First-principles data

Within r²SCAN+U+rVV10, NiLiO2 in #12 is found to have a formation energy of -1.50 eV per atom. In the lab, NiLiO2 (R-3m) shows a formation enthalpy of -593.2 kJ/mol (powder, 298 K, high-temperature oxide melt drop solution calorimetry).